Compound, Symmetry, Case, experiment, Method, Remark, Calculated band gap E_g [eV]
Mo3Rh, "Pm-3n, No. 223", -, -, MS-PBEl, -, 0.00
CoGe, "Pnma, No. 62", -, "CoGe (P213): band gap = 0 eV (metallic, no gap)", HISS, -, 0.00
SnP2O6F2, "P-3, No. 147", -, -, HLE17, -, 5.04
Ba5Sb4, Cmce, "(001) surface, 18.0 Å film", -, HSE06, -, 1.10
TiO2-II, "Pbcn, No. 60", -, "TiO2 (Pbcn): optical gap = 3.18 eV (nanostructure, roughly, taken as an indirect gap, at an unstated temperature, by EELS and diffuse reflectance, on a nanocrystalline powder)", HSE06, -, 4.24
Ta3Al, -, "(010) film, about 10 Å thick (on the ordered crystal's own axes), with Ga for the outermost Al", -, HSE12, -, 0.00
Na2LiLu3Rh3Sb3, "Imm2, No. 44", -, -, r2SCAN, -, 0.43
Ge3Si2C, "P3m1, No. 156", -, -, r²SCAN+rVV10, -, 0.00
Ga5N2P3, "Imm2, No. 44", "(100) surface plane, 7.1 Å thick film", -, HSE06, -, 2.33
GeSiO4, "Cmmm, No. 65", "(010) surface plane, 9.2 Å thick film", -, r²SCAN+D3(BJ)-ATM, -, 2.84
KPbBi, "P6_3mc, No. 186", -, -, PBEsol, doubtful: the gap is so narrow that the bands may be crossed or inverted, 0.05
HBiSe2O6, "Cc, No. 9", "isolated sheet, 2 ML", -, LDA, -, 3.45
VPt2S4Te2, "C2/m, No. 12", "isolated sheet, 2 ML", -, HSE06+D3(BJ), -, 0.00
Co2NiAg, "P4mm, No. 99", "(110) surface plane, 3.7 Å thick film", -, r2SCAN, -, 0.00
BaCaCdPAs, Cmc21, -, -, HSE06, -, 1.56
Ca5Au2, "C2/c, No. 15", "(001) surface plane, 7.6 Å thick film", -, HSE06, -, 0.00
CaZnSbH, "R3m, No. 160", "(11-20) surface plane, 6.4 Å thick film", -, HSE06, -, 1.57
Zr6IrTeSe, "P-62c, No. 190", -, -, SOGGA, -, 0.00
CaPdGe, P21/c, "(010) surface, 8.6 Å film", -, r2SCAN, -, 0.00
Cs2TlVSe4, "I-42m, No. 121", "(100) surface plane, 4.2 Å thick film", -, HSE06, -, 2.55
Ti3Co2Au3, P-62m, -, -, HSE06, -, 0.00
SrMg4, "I4/m, No. 87", "(110) surface plane, 20.3 Å thick film", -, r²SCAN+SOC, -, 0.00
AlBAs2, "R3m, No. 160", "(11-20) surface plane, 5.5 Å thick film", -, r²SCAN+D3(BJ), -, 0.00
CaAuAs, "P-6m2, No. 187", "(11-20) surface plane, 6.5 Å thick film", -, HSE06, -, 0.00